Computed values

Within GFN1-xTB (tight binding), anatase (TiO2) (biaxially strained by -3% in the (100) plane) is found to have a hole effective mass m_h* harmonically averaged over directions of 0.936 m0, an elastic strain energy of 9.041 meV per atom and a mean in-plane stress (negative in compression) of -5.580 GPa. When unstrained TiO2 (anatase, I41/amd) is measured, the hole mass is 0.8 m_e.

Within PBE, ordered W0.75Mo0.25Si2 in C2/m (biaxially strained by -3% in the (010) plane) is found to have a density of states within about 0.4 eV of the Fermi energy of 0.100 states/eV per atom.

Within HSE06@PBE, GaAlB2N4 in Amm2 is found to have a calculated E_g of 4.4 eV.

ReMoS6 in P4/m was studied in r²SCAN+rVV10, where its calculated E_g equals 0.0 eV.

ordered Sr0.5Ca0.5O in R-3m (-2.4% strain applied along the [0001] axis) was studied in PBE, where its electron effective mass m* equals 0.55 m0.

Within PET-OMat-S (machine-learned potential), Ti2ZrBa3O9 in P4mm (at 20 GPa) is found to have an average volume per atom of 12 Å3/atom.

niccolite (NiAs) (at 10 GPa) was studied in PBEsol, where its average volume per atom equals 13 Å3/atom. In the lab, NiAs (P63/mmc) at ambient pressure shows a volume of 14.07 Å³/atom (diffraction).

Within LDA, pyrargyrite (Ag3SbS3) (remark: doubtful: it includes the strain energy of another functional's geometry) is found to have a formation energy of -0.2 eV/atom. When it is measured, the formation enthalpy is -141 kJ/mol (298 K, EMF).

Within PBE, AlGaIn2O6 in P-6m2 (+1% strain applied along the [0001] axis) is found to have an average volume per atom of 12 Å3/atom.

tetragonal WB (-1.5% strain applied along the [001] axis) was studied in r²SCAN, where its average volume per atom equals 10 Å3/atom. In the lab, unstrained WB (I41/amd) shows a volume of 10.27 Å³/atom (diffraction).

Within SCAN, TiHfPb2O6 in P4mm (biaxially strained by +1% in the (001) plane) (remark: doubtful) is found to have an electron effective mass m* of 1.05 m0.

ordered Ga0.8Al0.2P in I-4 was studied in PET-MAD-S 1.6+D3(BJ) (machine-learned potential), where its polycrystalline shear modulus in the Voigt-Reuss-Hill approximation equals 49.56 GPa, its VRH-averaged elastic modulus E equals 123.7 GPa, its elastic constant C11 equals 137.3 GPa, its elastic constant C12 equals 47.93 GPa, its elastic constant C13 equals 59.62 GPa and its elastic constant C33 equals 126.4 GPa.

WTiN in P3m1 (-3% strain applied along the [0001] axis) was studied in PBE, where its density of states within about 0.2 eV of the Fermi energy equals 0.383 states/eV per atom, its average v_F equals 5.336 10⁵ m/s, its elastic strain energy equals 12.18 meV per atom and its uniaxial stress σ (positive in tension) equals -10.67 GPa.

hexagonal close-packed Ru was studied in PET-OMAD-S (machine-learned potential), where its B_0 equals 326 GPa. When it is measured, the bulk modulus is 320.8 GPa (300 K).

Within WC, AlCd2Pd in Pm is found to have a density of states within about 0.2 eV of the Fermi energy of 0.356 states/eV per atom.

P2Se5 in Fdd2 was studied in HSE06, where its calculated E_g equals 1.3 eV.

Within PBE, ordered Mo0.5W0.5O3 in P4mm (-2.4% strain applied along the [110] axis) (remark: doubtful: the cells may differ in a second way, such as a distortion that only some of them made, so their differences needn't come from the stated change) is found to have a hole effective mass m_h* harmonically averaged over directions of 2.974 m0.

sphalerite ZnTe (-4.5% strain applied along the [110] axis) was studied in GW (G0W0 from PBE), where its calculated lowest direct bandgap equals 1.791 eV. In experiments on unstrained ZnTe (zincblende, F-43m), the band gap is 2.3 eV.

Sb2S3 in C2/m was studied in PBE0@PBE, where its calculated E_g equals 2.0 eV. Experiment gives Sb2S3 (Pnma) a band gap of 1.78 eV (298 K, direct).

NiCoMo2 in Pmmm (at the lattice parameters of Fe2CoNi) was studied in LDA (remark: doubtful), where its average v_F equals 3.873 10⁵ m/s.

TlNaSb2Se4 in C2/m (uniaxially strained by +2% along [001], zero transverse strain) was studied in PBEsol (remark: without LO-TO splitting), where its top zone-centre optical mode equals 175 1/cm.

SnZrO4 in Pmn2_1 was studied in SevenNet-0 (machine-learned potential), where its formation energy equals -2.5 eV/atom.

Within revPBE, SnCuAg2 in Pmn2_1 is found to have a density of states within about 0.2 eV of the Fermi energy of 0.255 states/eV per atom.

Ni3Ru3Fe2 in Pmmm was studied in PBEsol, where its density of states within about 0.2 eV of the Fermi energy equals 1.094 states/eV per atom, its spin polarization near the Fermi level equals 2.30 % and its highest spin moment of any atom equals 2.359 μ_B.

Within r²SCAN, an atomically thin sheet of GeO is found to have a hole effective mass m_h* harmonically averaged over directions of 2.369 m0.

BiNbLi2O6 in R3 (biaxially strained by -1% in the (0001) plane) was studied in PBEsol, where its average volume per atom equals 12 Å3/atom.

CrCaO4 in I4_1/amd (biaxially strained by +1.5% in the (001) plane) was studied in PBE, where its electron effective mass m* equals 1.44 m0.

Within PBEsol, Ba10N5ClBr4 in R-3m is found to have a calculated E_g of 1.0 eV.

Within PBE, tetragonal K2SnCl6 in P4/mnc (+1.5% uniaxial strain along [001]) is found to have an electron effective mass m* of 0.72 m0.

SnAl2Zn3O8 in Cm was studied in PBEsol, where its formation energy equals -2.1 eV/atom.

Ni3Ag3Sn2 in Pm was studied in PBE, where its min. Ni–1NN distance equals 2.539 Å and its first-shell Ni bond distance (max.) equals 3.084 Å.

h-BN in P63/mmc (at 2 GPa) was studied in r²SCAN+rVV10, where its average volume per atom equals 8 Å3/atom. Experiment gives BN (P63/mmc) at ambient pressure a volume of 9.04 Å³/atom (diffraction).